RuCoNi₂Si₈ (P2/m) by DFT-LDA (remark: without LO-TO splitting) → top optical phonon 421 cm⁻¹
NiSi₂ (Fm3̄m) by vdW-DF-C09 → volume 13.3 Å³ per atom [observed: volume = 13.17 Å³/atom (diffraction)]
TlAuNP (R3m), at 3 GPa by GGA-PBEsol (remark: doubtful) → mean Fermi velocity 5.682 10⁵ m/s
ZrSi7C8 (P3m1) by GGA-PBE → density 3.566 g/cm³, mean distance to the nearest neighbour 1.917 Å, lattice constant a 3.141 Å, lattice constant c 20.92 Å, mean distance from the Zr site to its 4 nearest neighbours 2.131 Å
Mg₃GeO₄ (C2/m) by rev-vdW-DF2 → mean electron mass 0.84 electron masses
TiW₃ (P2/m), [001] axis strained uniaxially by +0.75% by EAM (force field) → volume 16.4 Å³ per atom
Sb₂WO₆ (Aea2), ε_biax = +2% in the (010) plane, all other strains zero by GGA-PBEsol → calculated smallest direct gap 1.458 eV [observed: Sb2WO6 (P-1): band gap = 2.38 eV (nanostructure, UV-vis absorption edge of a suspension)]
AuSn₈Sb (C222), under biaxial strain of +3% in the (100) plane by GGA-PBE → longest distance from Sn to its first shell of neighbours 3.430 Å, strain normal to the (100) plane -3.155 %
AuCuFe₂P₂ (P4̄m2) by GGA-PBE → density of states within about 0.2 eV of the Fermi level 0.865 states/eV per atom, spin polarisation near the Fermi level -42.43 %, largest spin moment on one atom 1.744 μB
SrPbBi₄O₈ (Amm2) by GGA-PBE → hole mass (harmonic mean over directions) 1.030 m_e
In₆P₅As (C222) by HSE06@PBE → calculated smallest direct gap 1.156 eV
α-LiAlO₂ (R3̄m) by r²SCAN → hole mass (harmonic mean over directions) 1.745 m_e
zinc blende CdS by HSE → calculated band gap 1.75 eV [observed: band gap = 2.5 eV (cubic, 298 K)]
LaPdSn (F4̄3m) by r²SCAN → energy of formation -0.86 eV per atom
alpha-GeTe (R3m), +1.5% biaxial strain in the (0001) plane by revPBE → volume 30.0 Å³ per atom [observed: unstrained GeTe (Fm-3m): volume = 27.16 Å³/atom (diffraction)]
ThSbTe (P4/nmm), under biaxial strain of +1.5% in the (001) plane by r²SCAN → density of states within about 0.2 eV of the Fermi level 0.381 states/eV per atom, energy relative to the unstrained cell 4.663 meV/atom, mean in-plane stress, positive in tension 1.687 GPa
stishovite (SiO₂) by HSE06@PBE → calculated band gap 7.15 eV [observed: optical gap = 8.75 eV (single crystal, 290 K, optical absorption threshold)]
β-Co by r²SCAN → density of states within about 0.2 eV of the Fermi level 0.642 states/eV per atom, mean Fermi velocity 5.466 10⁵ m/s, spin polarisation near the Fermi level -60.40 %, largest spin moment on one atom 1.958 μB [observed: Co (cubic close-packed (fcc), nanocrystalline, Fm-3m): ordered moment = 1.8 μB (film, 21.6 nm, for Co, 300 K, SQUID magnetometry)]
rock salt LaAs by RPBE → volume 30.5 Å³ per atom [observed: volume = 28.72 Å³/atom (diffraction)]
YGaAl₂N₄ (P4̄2m) by GGA-PBEsol → elastic Debye temperature 521.9 K
delafossite AgInO₂ by DFT-LDA → volume 14.4 Å³ per atom [observed: volume = 14.63 Å³/atom (diffraction)]
Mn₃Co (Cmmm) by SevenNet-l3i5 (machine-learned potential) → volume 10.9 Å³ per atom
MgPbO3 (R3c), at 5 GPa by r²SCAN → lattice constant a 5.346 Å, lattice constant c 14.11 Å, density 7.972 g/cm³, mean distance to the nearest neighbour 2.045 Å, shortest distance from Pb to another atom 2.113 Å
Ta₂HfSi₆ (C222) by MACE-MPA-0 (machine-learned potential) → volume 15.0 Å³ per atom